First-principles data

Compound & Space group & Case & Functional & Result & observed \\
\hline
PdRuNi₂Ge₂Si₂ & No. 6 & external pressure of 10 GPa & DFT-PBE & a 6.123 angstrom; lattice constant b 3.080 angstrom; c 11.20 angstrom; ρ 8.275 g cm⁻³; mean nearest-neighbour (NN) spacing 2.346 angstrom; shortest Ni nearest-neighbour distance 2.283 angstrom & - \\
CdZnNbVO₇ & No. 1 & - & DFT-PBE & a 5.364 angstrom; lattice constant b 5.429 angstrom; c 5.907 angstrom; ρ 4.493 g cm⁻³; mean nearest-neighbour (NN) spacing 1.831 angstrom; shortest Nb nearest-neighbour distance 1.855 angstrom & - \\
Ba2ZrTiO6 & Pmm2 & - & DFT-PBE & a 4.137 angstrom; lattice constant b 8.173 angstrom; c 4.218 angstrom; ρ 5.934 g cm⁻³; mean nearest-neighbour (NN) spacing 2.150 angstrom; shortest O nearest-neighbour distance 1.810 angstrom & - \\
epsilon-TiH2 & I4/mmm & - & DFT-PBEsol & a 3.176 angstrom; c 4.139 angstrom; ρ 3.967 g cm⁻³; mean nearest-neighbour (NN) spacing 1.895 angstrom & a = 4.44 Å (ε, face-centred tetragonal, face-centred tetragonal cell, cathodically formed hydride layer), density 3.779 g/cm³ (tetragonal, 79 K) \\
Na₆AsPS₄Se₄ & No. 1 & biaxial ε∥ = +1%, (001) plane & DFT-PBEsol & a 7.161 angstrom; lattice constant b 7.192 angstrom; c 7.103 angstrom; ρ 3.126 g cm⁻³; mean nearest-neighbour (NN) spacing 2.451 angstrom; shortest S nearest-neighbour distance 2.055 angstrom & - \\
GeSiO4 & Cmmm & +1.6% biaxial strain in the (001) plane & DFT-PBEsol & a 6.159 angstrom; lattice constant b 6.227 angstrom; c 2.761 angstrom; ρ 5.166 g cm⁻³; mean nearest-neighbour (NN) spacing 1.819 angstrom; shortest Si nearest-neighbour distance 1.795 angstrom & - \\
δ-molybdenum mononitride & No. 186 & biaxial ε∥ = +1%, (0001) plane & DFT-PBE & a 5.801 angstrom; c 5.626 angstrom; ρ 8.910 g cm⁻³; mean nearest-neighbour (NN) spacing 2.151 angstrom; shortest Mo nearest-neighbour distance 2.137 angstrom; longest Mo bond length in the first coordination shell 2.233 angstrom & unstrained MoN (hexagonal): density 9.2 g/cm³ (298 K); unstrained MoN (hexagonal, N superlattice, P63mc): a = 5.725, c = 5.608 Å \\
Hg₃Bi₂S₂Cl₈ & No. 12 & - & PBE+D3(BJ) & a 13.08 angstrom; lattice constant b 7.454 angstrom; c 9.291 angstrom; ρ 5.660 g cm⁻³; mean nearest-neighbour (NN) spacing 2.604 angstrom; angle between the a and c axes of the conventional cell 117.6 ° & a = 12.938, b = 7.383, c = 9.261 Å (on the paper's own axes); Hg3Bi2S2Cl8 (monoclinic): density 5.744 g/cm³ (calculated from X-ray cell) \\
gallium(III) antimonide-I & - & external pressure of 4 GPa & DFT-PBE & a 6.059 angstrom; ρ 5.718 g cm⁻³; mean nearest-neighbour (NN) spacing 2.624 angstrom; average distance from the Sb site to its 4 nearest neighbors 2.624 angstrom & GaSb (F-43m) at ambient pressure: a = 6.09 Å (single crystal, 300 K); GaSb (zincblende, F-43m) at ambient pressure: density 5610 kg/m³ (298 K) \\
sinoite (disilicon dinitride oxide) & - & biaxial ε∥ = -1.2%, (010) plane & DFT-PBEsol & a 8.824 angstrom; lattice constant b 5.551 angstrom; c 4.809 angstrom; ρ 2.825 g cm⁻³; mean nearest-neighbour (NN) spacing 1.664 angstrom; shortest O nearest-neighbour distance 1.628 angstrom & Si2N2O (Cmc21): a = 8.891, b = 5.478, c = 4.83 Å (diffraction, on the paper's own axes); unstrained Si2N2O (sinoite, Cmc21): density 2.84 g/cm³ (calculated from X-ray cell) \\
NbW3CrN5 & P3m1 & -0.5% biaxial strain in the (0001) plane & DFT-PBE & a 2.858 angstrom; c 14.18 angstrom; ρ 12.69 g cm⁻³; mean nearest-neighbour (NN) spacing 2.156 angstrom; shortest W nearest-neighbour distance 2.150 angstrom; longest W bond length in the first coordination shell 2.223 angstrom & - \\
Sr2RuNbO6 & P4/mmm & +1% uniaxial strain along [110] & DFT-PBE & a 4.043 angstrom; c 7.965 angstrom; ρ 5.934 g cm⁻³; mean nearest-neighbour (NN) spacing 2.140 angstrom; shortest Sr nearest-neighbour distance 2.714 angstrom; longest Sr bond length in the first coordination shell 2.967 angstrom & - \\
Nb₈VRu₄Sn & No. 140 & - & DFT-PBE & a 13.49 angstrom; c 5.290 angstrom & - \\
ordered W₀.₅Mo₀.₅N & No. 25 & under uniaxial strain of +0.75% in the [100] direction & DFT-r2SCAN & a 2.882 angstrom; lattice constant b 2.864 angstrom; c 4.961 angstrom; ρ 12.48 g cm⁻³; mean nearest-neighbour (NN) spacing 2.172 angstrom; shortest Mo nearest-neighbour distance 2.188 angstrom & - \\
CsCl-type YZn & - & - & DFT-PBE & a 3.578 angstrom; ρ 5.593 g cm⁻³; mean nearest-neighbour (NN) spacing 3.099 angstrom; shortest Zn nearest-neighbour distance 3.099 angstrom; longest Zn bond length in the first coordination shell 3.099 angstrom & a = 3.558 Å (β' (ordered beta-brass type), single crystal, 4.2 K, X-ray diffraction) \\
InAlN2 & P3m1 & +1% uniaxial strain along [0001] & DFT-PBE & a 3.329 angstrom; c 5.555 angstrom; ρ 5.290 g cm⁻³; mean nearest-neighbour (NN) spacing 1.972 angstrom; shortest In nearest-neighbour distance 2.120 angstrom; longest In bond length in the first coordination shell 2.215 angstrom & - \\